Simulation summary

- LaAgSn [P6$_{3}$mc, hexagonal]: r²SCAN enthalpy of formation -0.72 eV/atom
- LiTa(BO$_{3}$)$_{2}$ [R$\bar{3}$, rhombohedral]: HSE enthalpy of formation -2.61 eV/atom
- CrB-type strontium monosilicide: rev-vdW-DF2 enthalpy of formation -0.52 eV/atom; vs measured: formation enthalpy -103.4 kJ/mol (powder, 298 K, Knudsen effusion mass spectrometry and weight loss)
- α-PdBi$_{2}$ [C2/m, monoclinic]: r2SCAN+rVV10 enthalpy of formation -0.21 eV/atom
- VCrB$_{2}$ [Amm2, orthorhombic]: r²SCAN enthalpy of formation -0.67 eV/atom
- PtO$_{2}$ (platinic oxide) [R$\bar{3}$m, rhombohedral]: r2SCAN+rVV10 enthalpy of formation -0.59 eV/atom; vs measured: PtO2 (phase not stated): formation enthalpy -134 kJ/mol, or -0.464 eV/atom (298 K)
- GdBiS3 [R3c]: r2SCAN+rVV10 enthalpy of formation -1.36 eV/atom
- Rb3Co2H9 [C2/m]: r²SCAN enthalpy of formation -0.13 eV/atom
- K2NiH2 [Fdd2]: r²SCAN enthalpy of formation 0.02 eV/atom
- ScAlNb2N4 [P-3m1]: r2SCAN+rVV10 enthalpy of formation -1.69 eV/atom
- Zn$_{6}$SiO$_{8}$ [I$\bar{4}$2m, tetragonal]: HSE enthalpy of formation -1.80 eV/atom
- CoSn-type PtTl: r2SCAN+rVV10 enthalpy of formation -0.15 eV/atom
- Ni$_{4}$P$_{11}$ [Cm, monoclinic]: r²SCAN enthalpy of formation -0.26 eV/atom
- Li4MoPtSi2 [P-4m2]: r²SCAN enthalpy of formation -0.40 eV/atom
- K$_{2}$B$_{6}$H$_{6}$ (potassium closo-hexaborate) [Fm$\bar{3}$m, cubic]: r²SCAN enthalpy of formation -0.35 eV/atom
- CH3Cl [Cmc21]: r2SCAN+D4 enthalpy of formation -0.31 eV/atom
- Lu$_{2}$Sc$_{2}$NH$_{4}$ [P$\bar{3}$m1, trigonal]: GGA-PBE enthalpy of formation -0.82 eV/atom
- MgGaGe [P4/nmm, tetragonal]: r²SCAN enthalpy of formation -0.02 eV/atom
- LiBeB$_{3}$N$_{4}$ [P6$_{3}$/mmc, hexagonal]: r2SCAN+rVV10 enthalpy of formation -1.25 eV/atom
- BaIr$_{2}$Si$_{2}$ [I4/mmm, tetragonal]: GGA-PBEsol enthalpy of formation -0.82 eV/atom
- NaCaIrH6 [F-43m]: r²SCAN enthalpy of formation -0.65 eV/atom
- Mg$_{2}$Ni$_{3}$Sn$_{2}$ [R3m, rhombohedral]: r²SCAN enthalpy of formation -0.28 eV/atom
- AcPdSi$_{3}$ [I4mm, tetragonal]: r²SCAN enthalpy of formation -0.68 eV/atom
- InBr3 [C2/m]: r2SCAN+rVV10 enthalpy of formation -1.01 eV/atom; vs measured: formation enthalpy -1.111 eV/atom (298.15 K)